Simulation summary

cubic BaNbO$_3$
functional: SevenNet-l3i5 (machine-learned potential)
V/N: 14.3 Å^3/atom
experimental value: volume 13.18 Å³/atom (diffraction)

trigonal WSi$_2$C$_3$ (#156), at 6 GPa
functional: DFT (PBEsol)
V/N: 10.8 Å^3/atom

cubic HfCu$_4$Zn (#216), uniaxially strained by -1% along [110]
functional: PET-OMat-S (machine-learned potential)
V/N: 13.7 Å^3/atom

hexagonal Zr$_2$PbP (#194)
functional: PET-OMat-S (machine-learned potential)
V/N: 21.9 Å^3/atom

hexagonal Zr$_6$RuIn$_2$ (#189)
functional: HSEsol
V/N: 21.3 Å^3/atom

hexagonal ZnS (#186), uniaxially strained by +1.5% along [1$\bar{1}$00]
functional: DFT (r2SCAN)
V/N: 19.7 Å^3/atom
experimental value: unstrained ZnS (16-layer polytype, P63mc): volume 19.78 Å³/atom (diffraction)

Sr3NiN2O (P4/mmm), +0.75% biaxial strain in the (001) plane
functional: DFT (PBEsol)
V/N: 17.7 Å^3/atom

MgLi2SiS2Se2 (C2)
functional: hybrid DFT (HSE06)
V/N: 21.6 Å^3/atom

TiNi6Al (Pmm2)
functional: vdW-DF-C09
V/N: 11.2 Å^3/atom

monoclinic FeCo$_4$Ni$_2$Pd (#6)
functional: SevenNet-0 (machine-learned potential)
V/N: 11.5 Å^3/atom

orthorhombic CClF$_3$ (#36)
functional: HSE06+D3
remark: doubtful: two programs disagree under rVV10
V/N: 16.9 Å^3/atom

rhombohedral Hf$_2$V$_3$Rh (#166)
functional: AM05
V/N: 15.7 Å^3/atom

rhombohedral Co$_3$Ni (#166), under biaxial strain of -3% in the (0001) plane
functional: MACE-MPA-0 (machine-learned potential)
V/N: 10.5 Å^3/atom

Y2ScGaO6 (R-3)
functional: SevenNet-l3i5+D3(BJ) (machine-learned potential)
V/N: 12.0 Å^3/atom

GeSi5N8 (F-43m)
functional: PET-OMAD-S (machine-learned potential)
V/N: 8.5 Å^3/atom

orthorhombic BaScAlO$_4$ (#74)
functional: DFT (r2SCAN)
V/N: 13.6 Å^3/atom

hexagonal NbFeSb (#186)
functional: DFT (PBEsol)
V/N: 16.6 Å^3/atom

cubic RuPd$_3$ (#221)
functional: DFT (PBEsol)
V/N: 14.2 Å^3/atom

HfAu4Zn (C2/m)
functional: DFT (PBEsol)
V/N: 17.1 Å^3/atom

trigonal TiW$_2$CrN$_4$ (#156), under biaxial strain of -3.6% in the (0001) plane
functional: CHGNet 0.3.0 (machine-learned potential)
V/N: 9.3 Å^3/atom

ScCu4Cd (F-43m)
functional: DFT (r2SCAN)
V/N: 14.2 Å^3/atom

tetragonal Ba$_2$CoKN (#123)
functional: hybrid DFT (HSE06)
V/N: 27.1 Å^3/atom

Ta3Nb7 (C2/m), +0.5% biaxial strain in the (010) plane
functional: DFT (r2SCAN)
V/N: 18.1 Å^3/atom

hexagonal ScHfNi$_4$Al$_2$ (#187)
functional: WC
V/N: 14.1 Å^3/atom